crystal	space group	system	theory	remark	result	lab value
Ru2GeSi	P21	-	PBE	-	unit cell dimension a 4.807 Å; lattice parameter b 4.816 Å; length of lattice vector c 4.825 Å; density ρ 9.006 g cm⁻³; nearest-neighbor distance averaged over all atoms 2.427 Å; conventional-cell β 91.05 °	-
NbPt2Si3	Pmc21	As substituting for Si (next to 1 Nb, 5 Pt and 2 Si), 1 in 12	PBE	doubtful: it includes the strain energy of another functional's geometry	energy of substitution 0.7 eV	-
Janus PtSSe	P3m1	sheet, 3 layers	MS2	doubtful	ionization potential 5.8 eV	-
L12-ordered AgAu$_{3}$	-	neutral vacant gold site ($\mathrm{Va_{Au}}$), cell size N$_{atoms}$ = 32	LDA	doubtful	N(E) within ~0.4 eV of E$_{F}$ 0.267 states/eV per atom	-
RuB2	Pmmn	(100) surface, 8.5 Å film	r2SCAN+D3(BJ)-ATM	doubtful: it includes the strain energy of another functional's geometry	surface energy σ 2.9 J m⁻²	-
MoNi4	I4/m	-	PET-OMat-S (machine-learned potential)	-	enthalpy of formation -0.1 eV/atom	-
(010) monoclinic NiPtTi$_{2}$Si$_{2}$ surface	No. 11	slab thickness = 7.4 Å	PBE	-	calculated electronic band gap 0.0 eV	-
ThGa2	I41/amd	Ge substituting for Ga, under +1.6% of biaxial strain in the (001) plane, 1 in 20	PBEsol	doubtful	energy of substitution 0.2 eV	-
Ag3Au	-	(111) film, about 7 Å thick, with Cd for the outermost Ag	PBEsol	-	N(E) within ~0.2 eV of E$_{F}$ 0.326 states/eV per atom	-
(100) orthorhombic WVN$_{2}$ surface	No. 44	slab thickness = 7.0 Å	r2SCAN	-	nearest-neighbor distance averaged over all atoms 2.042 Å; separation of the film's two opposite outermost atomic planes 5.431 Å; minimum nearest-neighbour distance 1.963 Å	-
rhombohedral MoSTe	No. 160	freestanding sheet, 1 layer thick	HSE06@PBE	doubtful	electron affinity χ 4.4 eV	-
cubic MgSr	No. 221	-	PBE	-	N(E) within ~0.2 eV of E$_{F}$ 0.904 states/eV per atom; mean Fermi velocity ⟨v$_{F}$⟩ 4.698 10⁵ m/s	-
Pb4Te3Se	Pm-3m	-	PBE	doubtful: the cell and its end members may not have kept one structure	ΔH$_{mix}$ relative to PbTe (Fm$\bar{3}$m) and PbSe (Fm$\bar{3}$m) 21.86 meV atom⁻¹	-
monoclinic Sn$_{3}$Ge$_{2}$SiN$_{8}$	No. 6	neutral vacant germanium site ($\mathrm{Va_{Ge}}$) (site 2 of 2), cell size N$_{atoms}$ = 28	PBEsol	doubtful	max. atomic spin moment m$_{s}$ 0.727 μB	-
Ruddlesden-Popper ZrBa$_{2}$O$_{4}$	No. 139	bismuth-on-zirconium substitution ($\mathrm{Bi_{Zr}}$), on 1 of 5 sublattice sites	vdW-DF-cx	doubtful: it includes the strain energy of another functional's geometry	energy of substitution 8.7 eV	-
(11$\bar{2}$0) hexagonal ordered TiSe$_{0.5}$S$_{0.5}$ surface	No. 187	slab thickness = 8.2 Å	r2SCAN	-	N(E) within ~0.2 eV of E$_{F}$ 0.840 states/eV per atom	-
rhombohedral Al$_{5}$InN$_{6}$	No. 146	neutral vacant aluminum site ($\mathrm{Va_{Al}}$) (site 2 of 3), supercell size: 24 atoms, reference: pure elements	LDA	doubtful: it includes the strain energy of another functional's geometry	defect formation enthalpy ΔH$_{f}$ 9.9 eV	-
Sb2AsPO8	-	sheet	PBEsol	-	electron effective mass m* 0.74 m_0	-
(0001) rhombohedral Fe$_{6}$LiGe$_{4}$ surface	No. 166	slab thickness = 6.4 Å	MACE-MPA-0 (machine-learned potential)	-	surface energy σ 1.4 J m⁻²	-
rock-salt ScP	Fm-3m	Y substituting for Sc, 1 in 16	r2SCAN	-	unit cell dimension a 5.351 Å; doped-site bond distance d$_{avg}$, averaged over the 6 nearest neighbours 2.739 Å; change in average atomic volume 1.397 %	-
orthorhombic ordered W$_{0.5}$Mo$_{0.5}$Te$_{2}$	No. 31	freestanding sheet, 1 layer thick	r2SCAN+rVV10	-	work function φ 4.7 eV	-
(100) tetragonal ordered Mg$_{0.2}$Hg$_{0.8}$Te surface	No. 119	slab thickness = 4.6 Å	r2SCAN+rVV10	-	electron affinity χ 3.7 eV	-
KCl	-	(001) film, about 12 Å thick, with Au for the outermost K	HSE06	-	calculated electronic band gap 2.1 eV	-
cubic aluminum nitride (AlN)	No. 216	(110) facet, slab thickness = 7.8 Å	PBE0@PBE	-	calculated minimum direct band gap 4.626 eV	AlN (F-43m): smallest direct gap = 5.93 eV (film, spectroscopic ellipsometry)
monoclinic BiSbTe$_{3}$	No. 10	-	LDA	-	mean atomic volume 32 Å3/atom	-
lautite (CuAsS)	No. 62	(010) facet, slab thickness = 5.6 Å	WC	-	ionization potential 4.9 eV	-
orthorhombic MoWTa$_{2}$P$_{4}$	No. 38	neutral interstitial carbon atom ($\mathrm{C_{i}}$), cell size N$_{atoms}$ = 24	PBEsol	-	N(E) within ~0.4 eV of E$_{F}$ 0.327 states/eV per atom	-
trigonal ZrHfCN	No. 156	-	PBE	-	mean atomic volume 12 Å3/atom	-
Nb2GaC MAX phase	P63/mmc	P substituting for C, 1 in 8	PBE	-	N(E) within ~0.4 eV of E$_{F}$ 0.466 states/eV per atom	-
MoSn2	P6222	-	PBEsol	-	unit cell dimension a 5.174 Å; length of lattice vector c 7.400 Å; density ρ 9.681 g cm⁻³; nearest-neighbor distance averaged over all atoms 2.878 Å; minimum nearest-neighbour distance 2.878 Å	-
monoclinic dititanium carbide (Ti$_{2}$C)	No. 12	boron-on-carbon substitution ($\mathrm{B_{C}}$), on 1 of 12 sublattice sites	revPBE	-	N(E) within ~0.4 eV of E$_{F}$ 0.634 states/eV per atom	-
ordered GaSe$_{0.5}$S$_{0.5}$	-	chlorine-on-selenium substitution ($\mathrm{Cl_{Se}}$) in a sheet, on 1 of 8 sublattice sites	PBE	doubtful: the k-mesh, or the interpolation on it, may be too coarse	work function φ 3.9 eV	-